Simulation summary

monoclinic Y2AlSnGe2 (space group C2/m), (100) slab, 15.6-Å-thick slab by PBE => E_vac − EF 3.0 eV
rutile TiO2 (space group P42/mnm) by HSE06 => computed electronic band gap 3.3 eV; vs expt.: band gap 3.05 eV (rutile)
CoNiSi2 (space group Pmm2), (110) surface, 8.6 Å film by PBEsol => nearest-neighbor distance averaged over all atoms 2.287 angstrom, vertical distance between the film's topmost and bottommost nuclei 6.638 angstrom, shortest interatomic distance 2.223 angstrom
rhombohedral AlBN2 (space group R3m), (11-20) slab, 7.2-Å-thick slab by HSE06@PBE => electron affinity (EA) 2.4 eV